First-principles data

ZnGeN2 (space group #194) by r2SCAN meta-GGA => lowest optical phonon at the zone centre (negative if imaginary) -67.97 cm⁻¹
ordered Mg0.5Hg0.5S (space group #166), under biaxial strain of +1% in the (0001) plane, other dimensions fixed by r2SCAN meta-GGA => lowest optical phonon at the zone centre (negative if imaginary) 84.15 cm⁻¹, mean electronic relative permittivity 5.287, long-wavelength refractive index (mean over directions) 2.299, birefringence (extraordinary less ordinary index) 0.808
rocksalt MgTe, +1% (001) biaxial strain by r2SCANh => calculated smallest direct gap 3.213 eV [experimental value: unstrained MgTe (F-43m): band gap = 3.5 eV (quoted in the Experimental column of Table 1)]
Na2MnSnCl6 (space group R3), on the lattice of Na2MnSnBr6 by PBEsol+SOC => largest spin moment on one atom 4.442 μB, largest orbital moment on one atom, in size 0.004 μB
BiTeF (space group #156), uniaxial strain ∥ [11-20]: +1.6% by SevenNet-0+D3(BJ) (machine-learned potential) (remark: doubtful: it relaxed to a cell whose proportions differ from the given one's by over 8%) => energy relative to the unstrained cell 0.538 meV/atom, uniaxial stress, positive in tension 0.435 GPa
MgSe (space group Pmmn) by AM05 => calculated band gap 2.63 eV [experimental value: MgSe (zinc blende, F-43m): band gap = 4.05 eV (300 K)]
BiGaO3 (space group #8), at 3 GPa by r2SCAN meta-GGA => volume 12.6 Å³/atom
Ta2NbMo3 (space group #123) by DFT (PBEsol) => lowest optical phonon at the zone centre (negative if imaginary) 73.09 cm⁻¹, resistivity from phonons at 300 K (in the basal plane) 4.234 μΩ cm, resistivity from phonons at 300 K (along c) 5.122 μΩ cm, electron-phonon coupling constant λ 0.261, electrons' mean free path at 300 K 16.04 nm
VMoPt4 (space group #47) by r2SCAN meta-GGA => density of states within about 0.4 eV of the Fermi level 0.629 states/eV per atom
BaPdInSn (space group #160) by PET-OMat-S (machine-learned potential) => lowest optical phonon at the zone centre (negative if imaginary) 69.04 cm⁻¹
IrGe (space group #198) by HSE06 hybrid DFT => formation energy -0.29 eV/atom [experimental value: IrGe (Pnma): formation enthalpy = -66.2 kJ/mol, or -0.343 eV per atom (by direct synthesis calorimetry)]
Ca2O2Cl3 (space group C2/m) by MACE-MPA-0 (machine-learned potential) (remark: doubtful: it relaxed to a cell whose proportions differ from the given one's by over 8%) => bulk modulus 24 GPa
Ti3AuN (space group #194) by AM05 (remark: doubtful: it includes the strain energy of another functional's geometry) => formation energy -1.00 eV/atom
ordered MgS0.8Te0.2 (space group #119), -2% (001) biaxial strain by DFT (PBEsol) => energy relative to the unstrained cell 2.598 meV/atom, mean in-plane stress, positive in tension -0.881 GPa
ordered SrSe0.75S0.25 (space group #221) by DFT (PBEsol) => hole mass (harmonic mean over directions) 0.414 m_e, shear modulus (Hill average) 30.39 GPa, Young's modulus (Hill average) 75.04 GPa, highest zone-centre vibration of the computed cell 165.3 cm⁻¹, energy of mixing from SrS and SrSe in the Fm-3m structure 10.31 meV/atom, Poisson's ratio (Hill average) 0.234
Be4Mg3Se2Te5 (space group #160) by AK13 => hole mass (harmonic mean over directions) 0.665 m_e